DFT results

When Zn₄GeSiO₈ (No. 82) (under uniaxial strain of +1% in the [110] direction) is calculated with r²SCAN, the computed smallest valence-to-conduction band gap at the same k-point is 3.082 eV.

We ran MEAM (force field) on Cr (I-43m) and found that its mean atomic volume is 12.3 A^3/atom. In experiments on Cr (Im-3m), the volume is 11.99 Å³/atom (diffraction).